NaHg, film, in (001) orientation,, about 8 Å thick, with Au for the outermost Hg by PBE → density of states within about 0.2 eV of the Fermi level 0.356 states/eV per atom
Ti₂OSSe in P-6m2, hexagonal, neutral Ti vacancy (V_{Ti}) (3-fold site), 30-atom cell by LDA → density of states within about 0.4 eV of the Fermi level 0.478 states/eV per atom
InGaAlP3 in P3m1, Zn substituting for Al (site 1 of 2), 1 in 6 by LDA → substitution energy 1.3 eV
TaNbCN in Pm, monoclinic, O substituting for C (O_{C}) (next to 2 Nb and 4 Ta), 25% O by MS2 → density of states within about 0.4 eV of the Fermi level 0.351 states/eV per atom
Ti₂GeO₆ in C2, monoclinic by PBE → density 2.677 g/cm³, mean distance to the nearest neighbour 1.784 Å, lattice constant a 9.508 Å, lattice constant b 5.660 Å, lattice constant c 6.096 Å, β of the conventional cell 91.46 °
A15 Cr₃Si, As substituting for Si (As_{Si}), 12.5% As by PBE → density of states within about 0.4 eV of the Fermi level 0.728 states/eV per atom
FeCo2Zn in P4/mmm by PBE → bulk modulus 163 GPa
In₂TeSe in Cm, monoclinic, atomically thin sheet, 2 layers by LDA (remark: doubtful) → electron affinity 4.5 eV
fcc Au, neutral H in an interstitial position (Hᵢ), 27-atom cell by LDA (remark: doubtful) → density of states within about 0.4 eV of the Fermi level 0.278 states/eV per atom
AuCu₅ in P2/m, monoclinic, (001) surface, 6.4 Å film by PBEsol → work function 4.6 eV
KAgCu₆O₄ in R-3m, rhombohedral by PBE → formation energy -0.4 eV/atom
costibite CoSbS in Pmn21, (100) surface, 5.4 Å film by PBEsol → work function 4.7 eV
BeMgO₂ in P3m1, trigonal, neutral O vacancy (V_{O}) (next to 3 Be and 1 Mg), 36-atom cell, from the pure elements by r2SCAN (remark: doubtful: it includes the strain energy of another functional's geometry) → formation energy 6.8 eV
alpha-YAl₃ by PBEsol → density of states within about 0.4 eV of the Fermi level 0.337 states/eV per atom
InNbO₄ in P2/c, monoclinic by SevenNet-l3i5+D3(BJ) (machine-learned potential) → volume 12 Å³/atom [lab value: volume = 11.96 Å³/atom (diffraction)]
fcc Ni, substitutional Fe (Fe_{Ni}), 1 in 27 by PBEsol (remark: doubtful) → net spin moment of the cell 19.21 μB